DFT results

crystal, symmetry, system, experiment, method, result
Pb4V2O21Se6, #43, -, "volume 15.07 Å³/atom (296 K, diffraction)", DFT-r2SCAN, cell volume per atom 15.3 Å³ per atom
C14 Laves phase Cr2Ti, -, -, -, optB88-vdW, second-order elastic constant C33 290 GPa; second-order elastic constant C44 49.5 GPa; second-order elastic constant C66 81.5 GPa
PbTaSe2, P-6m2, -, -, HSE06+D3, total magnetic moment per atom 0.05 Bohr magnetons per atom
B20 MnSi, -, -, "band gap 0 eV (a metal, no gap)", rev-vdW-DF2, calculated VBM–CBM gap 0.00 eV
KZn4B3O9, #13, r2SCAN-optimized structure, -, DD-r²SCANH with spin-orbit coupling, calculated minimum direct band gap 6.90 eV
1T-PtS2, -, -, cohesive energy 4.25 eV per atom (heats of formation), r²SCAN+rVV10, binding energy per atom relative to free atoms 4.54 eV atom⁻¹
Heusler SnCuRh2, #225, -, volume 14.51 Å³/atom (diffraction), DFT-HSE06, cell volume per atom 14.5 Å³ per atom
CuBa2TeO6, #12, -, -, revTPSS, unit cell dimension a 10.230 Å; lattice parameter b 5.720 Å; lattice parameter c 10.205 Å; angle between the a and c axes 108.17 °
BaV2O8Se, #62, -, "volume 14.02 Å³/atom (296 K, diffraction)", HSE06+D3, cell volume per atom 13.7 Å³ per atom
wurtzite CdSe, -, -, band gap 1.7 eV (bulk), optB86b-vdW, calculated VBM–CBM gap 0.48 eV
In2Na2GeS6, #9, -, -, PBE+D3, formation energy -0.79 eV atom⁻¹
Mn2Al3Si3O11(OH)3, P21/m, -, -, BEEF-vdW, bulk modulus 124 GPa
spessartine garnet Al2Mn3Si3O12, -, -, "volume 9.83 Å³/atom (293 K, diffraction)", rev-vdW-DF2, cell volume per atom 9.9 Å³ per atom
brucite MgO2H2, -, -, "shear modulus 33.4 GPa (Brillouin elastic constants), C11 156.7 GPa (brucite, trigonal, single crystal, 300 K, Brillouin scattering), C12 44.4 GPa (brucite (CdI2-type, trigonal), single crystal, 300 K, Brillouin spectroscopy), C13 12 GPa (brucite, trigonal, single crystal, 300 K, Brillouin scattering)", HSE06+D3, aggregate shear modulus 46.3 GPa; tensile modulus (isotropic) 111 GPa; aggregate Poisson's ratio 0.197; second-order elastic constant C11 179 GPa; second-order elastic constant C12 50.8 GPa; second-order elastic constant C13 15.4 GPa
full-Heusler TiCo2Si, -, -, a = 5.743 Å, LAK, unit cell dimension a 5.790 Å
hexagonal close-packed Tc, -, -, bulk modulus 281 GPa, revPBE, bulk modulus 290 GPa